Simulation summary

PBEsol predicts that CoPtCu5 in Cm (+2% biaxial strain in the (001) plane, other dimensions held) has a net magnetic moment of 0.25 μB/atom.
GW (G₀W₀@r2SCAN) gives SrCuSeF in P4/nmm, no. 129 a computed band gap of 2.43 eV. In the lab, SrCuSeF (P4/nmm) shows an optical gap of 2.8 eV (at an unstated temperature, by optical transmission, on a film).
LDA gives Ga₂TeSe₄ in I4/m, no. 87 a mean electron effective mass of 0.23 m_e.
r2SCAN gives La₂V₂B₃ in C2/m, no. 12 a formation energy of -0.12 eV/atom.
PBEsol predicts that wolframite indium tantalate ((010) in-plane biaxial strain of +2%) has a volume of 12.3 Å³/atom. Experimentally, unstrained InTaO4 (P2/c) has a volume of 11.98 Å³/atom (diffraction).
GFN1-xTB (tight binding) gives Si in Pm-3m a density of states within about 0.2 eV of the Fermi level of 0.636 states/eV per atom and a mean Fermi velocity of 8.112 10⁵ m/s.
DD-r2SCANH+SOC predicts that CsHAs₂MoO₉ in P2₁/c, no. 14 has a computed smallest direct gap of 6.688 eV.
PET-OMat-S (machine-learned potential) predicts that Al₃NiS₆ in R3̄, no. 148 has a volume of 17.5 Å³/atom.
B3LYP predicts that Sn₂NiF₆ in P3̄, no. 147 (spin-polarized, FM) has a largest spin moment on one atom of 1.758 μB.
r2SCAN gives HfScCu₂Si₂ in P2₁/m, no. 11 ((100) in-plane biaxial strain of +2.4%) a longest distance from Cu to its first shell of neighbours of 3.058 Å and a strain normal to the (100) plane of -1.551 %.
r2SCAN predicts that CsCl-type cobalt monosilicide ((001) in-plane biaxial strain of -1.5%) has a density of states within about 0.2 eV of the Fermi level of 0.470 states/eV per atom, a mean Fermi velocity of 2.812 10⁵ m/s, a spin polarisation near the Fermi level of -59.14 % and a largest spin moment on one atom of 0.891 μB.
vdW-DF-C09 gives Y₂SeH₄ in R3̄m, no. 166 a formation energy of -1.17 eV/atom.
AM05 gives Mg₂SeS in Pmc2₁, no. 26 a volume of 24.5 Å³/atom.
HSE03 predicts that Mn₄AlC₂As in P6̄m2, no. 187 (non-spin-polarized) has a volume of 10.4 Å³/atom.
r2SCAN predicts that Cs3RbO2 in P-4m2 has a volume of 29.7 Å³/atom.
r2SCAN gives CoInNi₄ in Pm, no. 6 a formation energy of 0.12 eV/atom.